compound & symmetry & functional & volume [Å³/atom] & experimental value \\
\hline
CaCd2P2 & No. 164 & r2SCAN & 22.4 & volume = 22.28 Å³/atom (diffraction) \\